Computed values

| Compound | Symmetry | System | Functional | Remark | Volume [Å³/atom] | lab value |
|---|---|---|---|---|---|---|
| YAl$_{2}$Si$_{2}$ | P$\bar{3}$m1, No. 164 | - | DFT-PBE | - | 20.2 | volume 20.06 Å³/atom (diffraction) |
| Na$_{3}$ClI$_{2}$ | P$\bar{3}$m1, No. 164 | +1.5% biaxial strain in the (0001) plane | DFT-PBE | - | 31.1 | - |
| ordered Sn$_{0.5}$Ge$_{0.5}$O | P4/nmm, No. 129 | -1.5% biaxial strain in the (001) plane | rVV10 | - | 16.5 | - |
| Al5P2As3 | R3m | +0.5% biaxial strain in the (0001) plane | DFT-PBE | - | 22.6 | - |
| ordered AlP$_{0.5}$As$_{0.25}$Sb$_{0.25}$ | Cm, No. 8 | +3% uniaxial strain along [010] | PET-OMAD-S (machine-learned potential) | - | 23.3 | - |
| HfSnS$_{4}$ | Cmmm, No. 65 | at 1.5 GPa | DFT-PBEsol | - | 22.3 | - |
| CdTe | P63/mmc | - | PET-OMat-S (machine-learned potential) | - | 34.7 | CdTe (F-43m): volume 34.01 Å³/atom (diffraction) |
| Mg3Sb2 | P-3m1 | - | PBE+D3(BJ) | - | 25.2 | volume 26.18 Å³/atom (diffraction) |
| TiSiC$_{2}$ | R3m, No. 160 | -1% biaxial strain in the (0001) plane | DFT-PBEsol | - | 11.4 | - |
| Heusler MnRh2Ge | Fm-3m | - | DFT-PBE | - | 14.0 | - |
| Zr2V3Mn | R-3m | - | MACE-MPA-0 (machine-learned potential) | - | 16.0 | - |
| ordered In$_{0.2}$Ga$_{0.8}$As$_{0.4}$Sb$_{0.6}$ | R3m, No. 160 | +2% biaxial strain in the (0001) plane | DFT-PBEsol | - | 28.1 | - |
| rutile (TiO$_{2}$) | - | +3% biaxial strain in the (110) plane | Buckingham (force field) | - | 10.6 | unstrained TiO2 (P42/mnm): volume 10.41 Å³/atom (diffraction) |
| ordered Ge$_{0.5}$Si$_{0.5}$P$_{0.5}$As$_{0.5}$ | R3m, No. 160 | - | DFT (LDA) | - | 19.8 | - |
| CrRh$_{2}$O$_{4}$ | Fd$\bar{3}$m, No. 227 | - | MACE-MPA-0 (machine-learned potential) | - | 11.8 | - |
| CaAl2Si2-type BaCd$_{2}$As$_{2}$ | P$\bar{3}$m1, No. 164 | - | revPBE | - | 29.1 | - |
| ordered NbAs$_{0.25}$P$_{0.75}$ | C2, No. 5 | - | DFT-PBE | - | 16.4 | - |
| InAl3O6 | R3 | +2.4% biaxial strain in the (0001) plane | MACE-MPA-0 (machine-learned potential) | - | 10.0 | - |
| InBNSb | P3m1, No. 156 | - | rev-vdW-DF2 | - | 16.8 | - |
| MnS | R$\bar{3}$m, No. 166 | - | SevenNet-0 (machine-learned potential) | - | 16.8 | MnS (F-43m): volume 21.95 Å³/atom (diffraction) |
| Ni | - | - | revPBE | - | 11.1 | volume 10.94 Å³/atom (293 K, diffraction) |
| hcp Zn | P6$_{3}$/mmc, No. 194 | -1% uniaxial strain along [0001] | PET-OMat-S (machine-learned potential) | doubtful: it relaxed to a cell whose proportions differ from the given one's by over 8% | 15.0 | unstrained Zn (P63/mmc): volume 15.21 Å³/atom (diffraction) |
| Na$_{2}$CO$_{3}$ | C2/m, No. 12 | +1.5% biaxial strain in the (001) plane | PET-OMat-S+D3(BJ) (machine-learned potential) | - | 11.6 | unstrained Na2CO3 (C2/m): volume 11.56 Å³/atom (295 K, diffraction) |
| Rb2WCl6 | Fm-3m | - | DFT-r2SCAN | - | 27.4 | volume 27.42 Å³/atom (293 K, diffraction) |